The B_Si defect (site 2 of 3) in Si7CGe6 in R3 (sublattice concentration 1/14) was studied in r2SCAN, where its lattice constant a equals 9.906 Å, its lattice constant c equals 9.238 Å, its mean distance from the doped site to its nearest neighbour equals 1.702 Å and its change in volume per atom equals -2.847 %.

Mg2Al4Ti2SO11 in P1 (two solute atoms near each other) was studied in HSE06, where its lattice constant a equals 7.188 Å, its lattice constant b equals 7.514 Å, its lattice constant c equals 7.428 Å and its shortest distance between the two S atoms equals 2.845 Å.

Within r2SCAN, TaTe4 in C2/c is found to have a lattice constant a of 9.355 Å, a lattice constant b of 9.370 Å and a lattice constant c of 6.926 Å.

Within PBEsol, the B_C defect in Mn3SnC in Pm-3m (sublattice concentration 1/7) is found to have a lattice constant a of 3.850 Å, a mean distance from the doped site to its 6 nearest neighbours of 1.978 Å and a change in volume per atom of 0.795 %.

The Cl_At defect (site 1 of 2) in LaFAt2 in R3m (sublattice concentration 1/14) was studied in r2SCAN+D3(BJ), where its lattice constant a equals 4.306 Å, its lattice constant c equals 24.50 Å, its mean distance from the doped site to its 6 nearest neighbours equals 2.991 Å and its change in volume per atom equals -0.726 %.

Within r2SCAN, the Cd_Ga defect in Na5GaGe2 in P21/m (sublattice concentration 1/4) is found to have a lattice constant a of 5.609 Å, a lattice constant b of 9.222 Å, a lattice constant c of 8.298 Å, a mean distance from the doped site to its 2 nearest neighbours of 2.511 Å and a change in volume per atom of 1.225 %.

Au8Ag3Al2 in Cmmm was studied in r2SCAN, where its lattice constant a equals 7.501 Å, its lattice constant b equals 15.19 Å, its lattice constant c equals 4.212 Å, its density equals 13.52 g/cm³, its mean distance to the nearest neighbour equals 2.653 Å and its shortest distance between two atoms equals 2.577 Å.

The Mo_Ta defect in TaTi3Si2Ge2 in Pmm2 (sublattice concentration 1/4) was studied in r2SCAN, where its lattice constant a equals 3.616 Å, its lattice constant b equals 4.546 Å, its lattice constant c equals 7.489 Å, its mean distance from the doped site to its 12 nearest neighbours equals 2.802 Å and its change in volume per atom equals -0.576 %.

Within r2SCAN, S substituting for O in IrO2 in P42/mnm (1 in 16) is found to have a lattice constant a of 4.551 Å, a lattice constant c of 3.191 Å, a mean distance from the doped site to its 3 nearest neighbours of 2.116 Å and a change in volume per atom of 3.770 %.

BaBiO3 in P-1 was studied in r2SCAN, where its lattice constant a equals 6.150 Å, its lattice constant b equals 6.151 Å, its lattice constant c equals 6.176 Å, its density equals 7.880 g/cm³, its mean distance to the nearest neighbour equals 2.262 Å and its mean distance from Bi to its 6 nearest neighbours equals 2.217 Å. In experiments on BaBiO3 (orthorhombic), the density is 7.88 g/cm³.

The Sc_Ta defect in TaFeCo4 in F-43m (sublattice concentration 1/4) was studied in r2SCAN, where its lattice constant a equals 6.647 Å, its mean distance from the doped site to its 16 nearest neighbours equals 2.815 Å and its change in volume per atom equals 1.216 %.

The In_Pd defect (13-fold site) in La2Rh2Pd4B in P4/mmm (sublattice concentration 1/16) was studied in r2SCAN, where its lattice constant a equals 4.309 Å, its lattice constant c equals 8.311 Å, its mean distance from the doped site to its nearest neighbour equals 2.617 Å and its change in volume per atom equals 1.280 %.

Sr2HgGe in Fm-3m was studied in r2SCAN, where its lattice constant a equals 7.804 Å, its density equals 6.267 g/cm³, its mean distance to the nearest neighbour equals 3.379 Å and its shortest distance between two atoms equals 3.379 Å.

Na3SbCo2O6 in C2/m was studied in r2SCAN, where its lattice constant a equals 5.445 Å, its lattice constant b equals 8.993 Å, its lattice constant c equals 5.615 Å, its density equals 5.143 g/cm³, its β of the conventional cell equals 108.2 ° and its shortest distance between two atoms equals 1.998 Å. When it is measured, a = 5.356, b = 9.27, c = 5.649 Å (295 K, powder X-ray diffraction, on the paper's own axes).

Within r2SCAN, the Ti_Sc defect in CsScS2 in R-3m (sublattice concentration 1/7) is found to have a lattice constant a of 3.864 Å, a lattice constant c of 23.84 Å, a mean distance from the doped site to its 6 nearest neighbours of 2.571 Å and a change in volume per atom of -0.921 %.

The As_S defect (site 3 of 4) in PbCd7S8 in Amm2 (6.25% As doping) was studied in r2SCAN, where its lattice constant a equals 8.471 Å, its lattice constant b equals 8.416 Å, its lattice constant c equals 11.91 Å, its mean distance from the doped site to its 4 nearest neighbours equals 2.620 Å and its change in volume per atom equals 0.084 %.